Within PET-OMat-S (machine-learned potential), marcasite iron ditelluride is found to have a minimum optical phonon frequency ω_min at the Γ point (imaginary modes negative) of 106.4 cm^-1. Within MACE-MPA-0 (machine-learned potential), tetragonal SrFe2HfO6 (P4/mmm) is found to have a minimum optical phonon frequency ω_min at the Γ point (imaginary modes negative) of -210.2 cm^-1. Within GFN1-xTB (tight binding), Si2GeSn (P3m1) (-1.5% biaxial strain in the (0001) plane) is found to have a minimum optical phonon frequency ω_min at the Γ point (imaginary modes negative) of 34.82 cm^-1. Within DFT (PBEsol), rhombohedral Li4AuCuSb2 (R3m) (+1% biaxial strain in the (0001) plane) is found to have a minimum optical phonon frequency ω_min at the Γ point (imaginary modes negative) of 38.30 cm^-1. Within DFT (PBE), a 2D form of TaInPCl (+3% biaxial strain in its plane) is found to have a minimum optical phonon frequency ω_min at the Γ point (imaginary modes negative) of 18.19 cm^-1. Within DFT (PBEsol), Hf3ZrO8 (P-42m) is found to have a minimum optical phonon frequency ω_min at the Γ point (imaginary modes negative) of 79.67 cm^-1, an average high-frequency dielectric constant of 5.284, a n_∞ (orientational average) of 2.299 and a n_e − n_o of -0.115. trigonal Sc5InN6 (P-3m1) was studied in MACE-MPA-0 (machine-learned potential), where its minimum optical phonon frequency ω_min at the Γ point (imaginary modes negative) equals 82.52 cm^-1. CdHgTe2 (P-4m2) (at 1 GPa) was studied in DFT (PBEsol), where its minimum optical phonon frequency ω_min at the Γ point (imaginary modes negative) equals 22.54 cm^-1. Within PET-OMAD-S+D3(BJ) (machine-learned potential), trigonal In3GaSe3S (P3m1) is found to have a minimum optical phonon frequency ω_min at the Γ point (imaginary modes negative) of 22.35 cm^-1. Within SevenNet-l3i5 (machine-learned potential), tetragonal IrCu7 (P4/mmm) is found to have a minimum optical phonon frequency ω_min at the Γ point (imaginary modes negative) of 94.97 cm^-1. Within DFT (r2SCAN), hexagonal LaRh3Si2 (P6/mmm) is found to have a minimum optical phonon frequency ω_min at the Γ point (imaginary modes negative) of 62.02 cm^-1. Within DFT (LDA), tetragonal cadmium indium telluride (I-4) (on the lattice of CdGa2Te4) is found to have a minimum optical phonon frequency ω_min at the Γ point (imaginary modes negative) of 42.13 cm^-1. Within SevenNet-l3i5 (machine-learned potential), rhombohedral Co2Cu3 (R-3m) is found to have a minimum optical phonon frequency ω_min at the Γ point (imaginary modes negative) of 55.82 cm^-1. Within PET-OMat-S (machine-learned potential), Cd3Cu3P4 (P-42m) is found to have a minimum optical phonon frequency ω_min at the Γ point (imaginary modes negative) of 37.08 cm^-1. trigonal palladium ditelluride (P-3m1) was studied in DFT (PBE), where its minimum optical phonon frequency ω_min at the Γ point (imaginary modes negative) equals 73.45 cm^-1. Within DFT (PBEsol), B2 ruthenium aluminide (-1.5% uniaxial strain along [001]) is found to have a minimum optical phonon frequency ω_min at the Γ point (imaginary modes negative) of 323.1 cm^-1. Within PET-OMAD-S (machine-learned potential), hexagonal Ta2Hf2CN3 (P-6m2) is found to have a minimum optical phonon frequency ω_min at the Γ point (imaginary modes negative) of 82.87 cm^-1. In the lab, unstrained LiH (Fm-3m) shows a refractive index of 1.9 (prism indices at 436-589 nm extrapolated to infinite wavelength). In the lab, unstrained LiH (NaCl type, Fm-3m) shows an electronic permittivity of 3.6 (infrared reflectivity oscillator fit). Within DFT (PBEsol), cubic lithium hydride (Fm-3m) (+1.8% shear strain between [110] and [001]) is found to have a minimum optical phonon frequency ω_min at the Γ point (imaginary modes negative) of 628.4 cm^-1, an average high-frequency dielectric constant of 4.717 and a n_∞ (orientational average) of 2.172. Within GFN1-xTB (tight binding), indium(III) nitride (-0.75% biaxial strain in the (10-10) plane) is found to have a minimum optical phonon frequency ω_min at the Γ point (imaginary modes negative) of 67.17 cm^-1. Within DFT (PBEsol), hexagonal molybdenum mononitride (P6_3mc) is found to have a minimum optical phonon frequency ω_min at the Γ point (imaginary modes negative) of 97.40 cm^-1. tetragonal Zn4GeSi3Sb8 (P-4) was studied in MACE-MPA-0+D3(BJ) (machine-learned potential), where its minimum optical phonon frequency ω_min at the Γ point (imaginary modes negative) equals 38.38 cm^-1. Within DFT (PBEsol), WZ gallium(III) arsenide is found to have a minimum optical phonon frequency ω_min at the Γ point (imaginary modes negative) of 53.69 cm^-1. Within PET-MAD-S 1.6 (machine-learned potential), Mg2Cd4HgSe7 (R3m) is found to have a minimum optical phonon frequency ω_min at the Γ point (imaginary modes negative) of 17.80 cm^-1. Within PBE+U, a 2D form of nickel dichloride (-1.2% biaxial strain in its plane) is found to have a minimum optical phonon frequency ω_min at the Γ point (imaginary modes negative) of 154.6 cm^-1. Within DFT (PBEsol), tetragonal ordered Ta0.5Nb0.5Co3 (P4/mmm) is found to have a minimum optical phonon frequency ω_min at the Γ point (imaginary modes negative) of 140.5 cm^-1. NiSi2 (Fm-3m) (-4.5% uniaxial strain along [001]) was studied in PET-OMAD-S (machine-learned potential), where its minimum optical phonon frequency ω_min at the Γ point (imaginary modes negative) equals 299.4 cm^-1. Within DFT (r2SCAN), rhombohedral Mg2Zn3S4Se (R3m) (on the lattice of Cd2Zn3S4Se) is found to have a minimum optical phonon frequency ω_min at the Γ point (imaginary modes negative) of 41.61 cm^-1, an average high-frequency dielectric constant of 4.888 and a n_∞ (orientational average) of 2.211. tetragonal TaVS5 (I4mm) was studied in SevenNet-l3i5 (machine-learned potential), where its minimum optical phonon frequency ω_min at the Γ point (imaginary modes negative) equals -152.6 cm^-1. Within SevenNet-0 (machine-learned potential), PtS (P42/mmc) (+1% biaxial strain in the (001) plane) is found to have a minimum optical phonon frequency ω_min at the Γ point (imaginary modes negative) of 70.91 cm^-1. Within rigid-ion Morse (force field), rutile germanium oxide (+0.75% uniaxial strain along [110]) is found to have a minimum optical phonon frequency ω_min at the Γ point (imaginary modes negative) of 218.0 cm^-1. Within PET-MAD-S 1.6+D3(BJ) (machine-learned potential), rhombohedral aluminium oxide (R3m) (+2.4% uniaxial strain along [0001]) is found to have a minimum optical phonon frequency ω_min at the Γ point (imaginary modes negative) of 218.6 cm^-1. Within r2SCAN+rVV10, trigonal WMoS2Se2 (P3m1) (-1% biaxial strain in the (0001) plane) is found to have a minimum optical phonon frequency ω_min at the Γ point (imaginary modes negative) of 16.29 cm^-1.